Calculated properties

r²SCAN gives ZrO2 (space group Pnma) an energy separation between the two highest valence bands of 0.00 eV.

r2SCAN+rVV10 predicts that BiRb₃Br₆ (space group Pnma, orthorhombic) has a Bi–Br nearest-neighbor distance of 2.83 Å and a Rb–Br nearest-neighbor distance of 3.27 Å.

r2SCAN+U+rVV10 predicts that MnRbBrCl₂ (space group R3̄m, rhombohedral) has an energy above hull (E_hull) of 23 meV/atom and a density of 3.45 g cm⁻³.

r2SCAN+U gives In3PuCl6 (space group P21/c) an atomic volume of 32.3 Å3/atom.

r2SCAN+U gives cubic Cu₃B₇O₁₃Cl an atomic volume of 8.8 Å3/atom.

r²SCAN predicts that Sn-119 Mossbauer data on SnNb₂C (space group C2/m, monoclinic) has a Sn Mössbauer isomer shift with respect to CaSnO₃ or SnO₂ of 2.03 mm/s, a Mössbauer quadrupole splitting of tin of 2.49 mm/s, a main component Vzz of the EFG tensor at Sn of -29.1 ×10²¹ V/m² and a (Vxx − Vyy)/Vzz at the Sn site of 0.45.

r2SCAN+U+rVV10 gives Ga₂NiCl₈ (space group C2/c, monoclinic) a total magnetic moment per atom of 0.00 μB per atom.

r²SCAN predicts that Pt₅Pd₂Mg (space group I4/mmm, tetragonal) has a reflectivity at 450 nm of 66 %, a reflectivity at 550 nm of 72 %, a reflectivity at 633 nm of 73 % and a reflectivity at 650 nm of 73 %.

r²SCAN predicts that TlKRb₂F₄ (space group P2/m, monoclinic) has a calculated energy gap of 4.46 eV.

r2SCAN+U gives TiFeO₃ (space group P1, triclinic) (remark: One compound that might be among its lowest competing phases, Fe15Ti13O42 (from the Materials Project, space group P1, with 70 atoms in its primitive cell), went uncalculated, so the energy above the hull may be too low) an energy above hull (E_hull) of 0.0 meV/atom.

r²SCAN gives AlGa₃Pt₄Y₂ (space group P4̄m2, tetragonal) a Pt–Ga nearest-neighbor distance of 2.46 Å, a Pt–Al nearest-neighbor distance of 2.54 Å and an Y–Pt nearest-neighbor distance of 3.14 Å.

r²SCAN predicts that Sr2Pt2Al (space group Fdd2) has a DOS at the Fermi level of 0.46 per eV per atom.